With rMGGAC, we obtain for AgHgGa2O4 (P-6m2) a DOS within ~0.4 eV of EF of 0.255 states/eV per atom.
With HSE06, we obtain for orthorhombic BaSrOTe (Pma2, No. 28) ((2,2) superlattice) an E_form of -2.36 eV per atom.
Calculations on marcasite OsN2 with HSE06 yield an average volume per atom of 8.9 Å³ per atom.
With SCAN+rVV10, we obtain for monoclinic TiSnO4 (P2/c, No. 13) ((1,1) superlattice) an energy at which optical absorption first reaches 10 per micrometre of 3.602 eV, a reflectance at 589 nm of 17.16 %, a real refractive index (589 nm) of 2.414, a 589 nm extinction coefficient of 0.000, a real refractive index (193 nm) of 2.135 and a 193 nm extinction coefficient of 0.970.
With BEEF-vdW, we obtain for trigonal HfZrSe2Te2 (P3m1, No. 156) ((1,1) superlattice) an average volume per atom of 30.2 Å³ per atom.
Calculations on tetragonal VCrPt2 (P4/mmm, No. 123) ((2,2) superlattice) with PBEsol yield an average volume per atom of 13.5 Å³ per atom.
With LDA, we obtain for fluorite-type NiSi2 an average volume per atom of 12.8 Å³ per atom. Experimentally, it has a volume of 13.17 Å³/atom (diffraction).
Calculations on tetragonal ordered ZnSe0.5S0.5 (P-4m2, No. 115) ((1,1) superlattice) with TM yield a conduction-band effective mass of 0.15 m_0.
Calculations on rhombohedral Ga2GeTe (R-3m, No. 166) with GAM yield a DOS within ~0.4 eV of EF of 0.475 states/eV per atom.
With BEEF-vdW, we obtain for orthorhombic Sr2SiGeO6 (Pmma, No. 51) ((2,2) superlattice) an average volume per atom of 10.8 Å³ per atom.
Calculations on Ti6SnGeN2 (Amm2) (1 + 1 superlattice) with r²SCAN yield an average distance from Sn to its 8 nearest neighbors of 2.814 Å.
With PBEsol, we obtain for CrB-type VB a DOS within ~0.4 eV of EF of 0.322 states/eV per atom.
Calculations on orthorhombic MgPt2Si2 (Cmcm, No. 63) with PET-OMat-S (machine-learned potential) yield an E_form of -0.68 eV per atom.
With HSE06, we obtain for TiRh2 (C2/m) an average volume per atom of 14.1 Å³ per atom.
Calculations on orthorhombic RbF (Cmcm, No. 63) with LDA yield an E_form of -2.80 eV per atom. In the lab, RbF (Fm-3m) shows a formation enthalpy of -2.847 eV/atom (298 K).
Calculations on HfTaTeSSe2 (Pm) (2 + 2 superlattice) with HSE06 (remark: doubtful: it includes the strain energy of another functional's geometry) yield an E_form of -1.08 eV per atom.
Calculations on monoclinic Y10BC (P21/m, No. 11) ((2,2) superlattice) with PBEsol yield a DOS within ~0.4 eV of EF of 1.326 states/eV per atom.
With r2SCAN-L, we obtain for tetragonal Ba2SnPbO6 (P4/mmm, No. 123) ((1,1) superlattice) a DOS within ~0.4 eV of EF of 0.349 states/eV per atom.
Calculations on Mg2ScN (R-3m) with OFR2 yield a computed energy gap of 0.00 eV.
With r²SCAN, we obtain for tetragonal CrRu2Zn2 (I4/mmm, No. 139) a length of lattice vector a of 2.891 Å, a c-axis length of 15.74 Å, a crystallographic density Dx of 9.718 g/cm3, a mean nearest-neighbour distance of 2.547 Å and an average distance from Zn to its 12 nearest neighbors of 2.710 Å.
Calculations on monoclinic K4Sn2Ge2As2SbP (Pm, No. 6) ((2,2) superlattice) with PBEsol yield an average volume per atom of 29.5 Å³ per atom.
With MACE-MPA-0 (machine-learned potential), we obtain for monoclinic SrO2 (C2/c, No. 15) an average volume per atom of 15.6 Å³ per atom. In experiments on SrO2 (I4/mmm), the volume is 13.76 Å³/atom (diffraction).
Calculations on FeIr2Co (P4/mmm) with SevenNet-0 (machine-learned potential) yield an elastic constant C44 of 116.7 GPa, a highest phonon frequency at q = 0 for the cell used in the calculation of 205.5 1/cm, a Poisson's ratio νH in the Hill approximation of 0.372, a longitudinal sound speed in the polycrystalline material of 4.941 km s⁻¹, a polycrystalline shear wave velocity of 2.233 km s⁻¹ and a Debye temperature derived from elastic moduli of 320.5 K.
Calculations on LaPdGe2Si (I4mm) with MS-PBEl yield a DOS within ~0.4 eV of EF of 0.275 states/eV per atom.